Simulation summary

formula & symmetry & case & observed & theory & result \\
\hline
zinc blende GaP & F$\bar{4}$3m, #216 & - & a = 5.451 Å (zincblende, 300 K) & DFT-PBEsol & lattice constant a 5.439 Å \\
KYTe$_{2}$O$_{6}$ & Pnma, #62 & - & - & vdW-DF-cx & formation energy -2.0 eV/atom \\
W5B21 & P63/m & - & - & B3LYP & lattice constant a 8.979 Å; lattice constant c 6.413 Å \\
Au$_{2}$Ho & I4/mmm, #139 & - & a = 3.675 Å (C11 type) & OFR2 & lattice constant a 3.673 Å; lattice constant c 8.894 Å \\
Cd$_{4}$P$_{2}$I$_{3}$ & Pbca, #61 & - & a = 12.654, b = 12.89, c = 12.725 Å (diffraction, on the paper's own axes) & RPBE & lattice constant a 13.012 Å; lattice constant b 13.515 Å; lattice constant c 13.158 Å \\
Mn2Al3Si3O11(OH)3 & P21/m & - & - & vdW-DF-cx & elastic constant C33 272 GPa; elastic constant C44 59.9 GPa; elastic constant C66 86.1 GPa \\
α-Mn$_{2}$O$_{3}$ & Pbca, #61 & - & a = 9.412, b = 9.418, c = 9.423 Å (diffraction, on the paper's own axes) & SCAN & lattice constant a 9.399 Å; lattice constant b 9.425 Å; lattice constant c 9.340 Å \\
claudetite I (As$_{2}$O$_{3}$) & - & - & band gap 4.0 eV (monoclinic) & DFT (LDA) & theoretical band gap 3.7 eV \\
tolbachite (CuCl$_{2}$) & - & - & a = 6.897, b = 3.296, c = 6.816 Å (monoclinic layered, 293 K, x-ray powder diffraction, on the paper's own axes) & r2SCAN0 & lattice constant a 6.896 Å; lattice constant b 3.305 Å; lattice constant c 6.809 Å; cell angle β 117.94 degrees \\
K3NaSn3Se8 & P4/nbm & on the r2SCAN+rVV10 structure & K3NaSn3Se8 (tetragonal): band gap 2.2 eV & G₀W₀@PBE & theoretical band gap 2.7 eV \\
GaTb$_{4}$SbS$_{9}$ & Aea2, #41 & - & volume 21.94 Å³/atom (293 K, diffraction) & SCAN & volume 22 Å³/atom \\
rock salt CaO & - & - & shear modulus 81.4 GPa (rock salt, 298 K, Hill average of single-crystal constants, ultrasonic pulse), Young's modulus 200 GPa (ceramic), Poisson's ratio 0.223 (rock salt, 273 K, Hill average of single-crystal constants, ultrasonic pulse), C11 224 GPa (cubic), C12 58.1 GPa (Brillouin scattering) & MS2 & isotropic shear modulus 81.1 GPa; isotropic Young's modulus 197 GPa; isotropic Poisson's ratio 0.212; elastic constant C11 226 GPa; elastic constant C12 57.9 GPa; elastic constant C13 57.9 GPa \\